1. hexagonal LuPtP (space group P6̄m2, #187): r2SCAN calculated Eg 0.00 eV
2. monoclinic KTl₃Se₂ (space group C2/m, #12): HSE06 calculated Eg 0.45 eV
3. hexagonal Zr₂GeN (space group P6₃/mmc, #194): HSE06 calculated Eg 0.00 eV
4. tetragonal RbLaSe₄ (space group P4/nbm, #125): HSE06 calculated Eg 1.59 eV
5. orthorhombic LiAlTe₂ (space group Pna2₁, #33): HSE06 calculated Eg 3.15 eV
6. orthorhombic Ca₇TiN₆ (space group Ibam, #72): HSE06 calculated Eg 2.19 eV
7. hexagonal Na₆ZnS₄ (space group P6₃mc, #186): DD-RSH-CAM with spin-orbit coupling calculated Eg 4.47 eV [experimental value: band gap = 3.47 eV (diffuse reflectance)]
8. orthorhombic HfZrSb (space group Cmce, #64), without spin polarization: r2SCAN calculated Eg 0.00 eV
9. GdMoO4Cl (space group C2/m): HSE06 calculated Eg 3.92 eV
10. stannite CuZn₂InS₄: DD-r2SCANH with spin-orbit coupling calculated Eg 2.25 eV
11. tetragonal InAlP₂ (space group I4̄2d, #122): HSE06 calculated Eg 2.35 eV [experimental value: Al0.5In0.5P (alloy, F-43m): smallest direct gap = 2.69 eV (film, 5 K)]
12. hexagonal CuAs (space group P6₃/mmc, #194): HSE06 calculated Eg 0.00 eV
13. monoclinic Hg₂Cd₂ZnTe₅ (space group Cm, #8): HSE06 calculated Eg 0.95 eV
14. triclinic Sc₁₅W₁₆MoN₄₈ (space group P1, #1): HSE06 calculated Eg 1.10 eV
15. rhombohedral AgIn₇Nb₈F₄₈ (space group R3̄, #148): HSE06 calculated Eg 3.74 eV
16. trigonal BaMg₂(PO₄)₂ (space group P3̄, #147): DD-r2SCANH with spin-orbit coupling calculated Eg 9.19 eV
17. orthorhombic Dy₂AlS (space group Cmcm, #63): HSE06 (remark: 4f levels left out) calculated Eg 0.00 eV
18. monoclinic Na₂AgAs₂ (space group C2/m, #12): HSE06 calculated Eg 0.00 eV
19. Zn24Ga23AlO24N24 (space group Cm): HSE06 calculated Eg 1.82 eV
20. monoclinic GaAlTe₃ (space group Cc, #9): HSE06 calculated Eg 1.40 eV
21. tetragonal MgHgSn₂P₄ (space group I4̄, #82): HSE06 calculated Eg 1.36 eV
22. cubic La₂Pt₂O₇ (space group Fd3̄m, #227): HSE06 calculated Eg 2.51 eV
23. CaRh3B2 (space group P6/mmm): r2SCAN calculated Eg 0.00 eV
24. tetragonal BaCdBi₂ (space group I4/mmm, #139): r2SCAN+rVV10 calculated Eg 0.00 eV
25. tetragonal MgHgSi₂P₄ (space group I4̄, #82): HSE06 calculated Eg 2.18 eV
26. monoclinic (NSeS)(NS₂)₇(AsF₆)₈ (space group Cm, #8): HSE06 calculated Eg 2.93 eV
27. monoclinic CuCdAlTe₃ (space group Cc, #9): HSE06 calculated Eg 1.53 eV
28. Mg15ZnNb32O96 (space group C2): r2SCAN calculated Eg 4.11 eV
29. LTA-type zeolite SiO₂: HSE06 calculated Eg 7.37 eV [experimental value: SiO2 (phase not stated): band gap = 9.0 eV (300 K)]
30. Pd5Al2Si (space group Pnma), no spin: r2SCAN calculated Eg 0.00 eV
31. monoclinic fergusonite-type HoNbO₄: HSE06 (remark: 4f levels left out) calculated Eg 5.23 eV [experimental value: optical gap = 4.93 eV (from a fit with excitons, not a Tauc plot, at room temperature, by diffuse reflectance, on a powder)]
32. rhombohedral DySbTe₃ (space group R3m, #160): rev-vdW-DF2 (remark: 4f levels left out) calculated Eg 0.74 eV